{"formula": "Ga2Al2P3As", "sg": "Amm2", "case": "uniaxially strained by +1.2% along [010]", "xc": "PBEsol+D3", "volume [Å³ per atom]": 20.9}
{"formula": "Mg2ZnO3", "sg": "P-3m1", "xc": "PET-OMAD-S (machine-learned potential)", "volume [Å³ per atom]": 11.2}
{"formula": "B2 HfOs", "xc": "rev-vdW-DF2", "volume [Å³ per atom]": 16.9, "experimental value": "volume 16.99 Å³/atom (diffraction)"}
{"formula": "BiSbS3", "sg": "R3m", "xc": "vdW-DF-cx", "volume [Å³ per atom]": 24.9}
{"formula": "BaCaNb2O6", "sg": "Amm2", "xc": "PBE", "volume [Å³ per atom]": 13.5}
{"formula": "CoFe2O4", "sg": "Fd-3m", "case": "-1% biaxial strain in the (001) plane", "xc": "rigid-ion Morse (force field)", "volume [Å³ per atom]": 10.2}
{"formula": "GaAlSb2", "sg": "R3m", "case": "+1.2% biaxial strain in the (0001) plane", "xc": "PET-OMAD-S (machine-learned potential)", "volume [Å³ per atom]": 29.4}
{"formula": "Y2GaIn2As", "sg": "Amm2", "case": "P = 0.5 GPa", "xc": "LDA", "volume [Å³ per atom]": 21.6}
{"formula": "Sn2Sb2Se5", "sg": "Cm", "xc": "AM05", "volume [Å³ per atom]": 27.7}
{"formula": "Hf3ZrO8", "sg": "I-42m", "case": "uniaxially strained by -1% along [001]", "xc": "PBEsol", "volume [Å³ per atom]": 10.8}
{"formula": "NbPI", "sg": "P-6m2", "case": "(0001) biaxial strain, ε = +1%", "xc": "PBE+D3(BJ)", "volume [Å³ per atom]": 21.7}
{"formula": "PtS (platinum(II) sulfide)", "sg": "P42/mmc", "xc": "PBE", "volume [Å³ per atom]": 19.0, "experimental value": "volume 18.36 Å³/atom (diffraction)"}
{"formula": "AuBiS2", "sg": "P3m1", "xc": "PBE", "volume [Å³ per atom]": 28.5}
{"formula": "Ga2AlAs2Sb", "sg": "I-4m2", "xc": "PBE", "volume [Å³ per atom]": 25.7}
{"formula": "BaSrNb2O6", "sg": "P4/mmm", "xc": "MACE-MPA-0 (machine-learned potential)", "volume [Å³ per atom]": 13.9}
{"formula": "Cu2Mn2AsSb", "sg": "P4mm", "case": "uniaxially strained by +2.4% along [001]", "xc": "PBEsol", "remark": "not the ground state", "volume [Å³ per atom]": 15.2}
{"formula": "InAlAs2", "sg": "P3m1", "xc": "PET-MAD-S 1.6 (machine-learned potential)", "volume [Å³ per atom]": 25.6}
{"formula": "Cu2AlGaS4", "sg": "I-4", "case": "(001) biaxial strain, ε = -1%", "xc": "PBE", "volume [Å³ per atom]": 18.8}
{"formula": "rock-salt aluminum nitride", "case": "(110) biaxial strain, ε = -3%", "xc": "PBE", "volume [Å³ per atom]": 8.0, "experimental value": "unstrained AlN (P63mc): volume 10.43 Å³/atom (diffraction)"}
{"formula": "CuPO2", "sg": "P4mm", "xc": "SevenNet-l3i5 (machine-learned potential)", "volume [Å³ per atom]": 10.1}
{"formula": "NaNbS2", "sg": "P63/mmc", "case": "(0001) biaxial strain, ε = -0.75%", "xc": "PET-MAD-S 1.6 (machine-learned potential)", "volume [Å³ per atom]": 17.7, "experimental value": "unstrained NaNbS2 (P63/mmc): volume 17.81 Å³/atom (diffraction)"}
{"formula": "TiPt3Al8", "sg": "C222", "xc": "PBE", "volume [Å³ per atom]": 17.0}
{"formula": "WMoS2Se2", "sg": "R3m", "xc": "PBE+D3(BJ)", "volume [Å³ per atom]": 18.5}
{"formula": "trigonal GST", "xc": "LDA", "volume [Å³ per atom]": 28.4}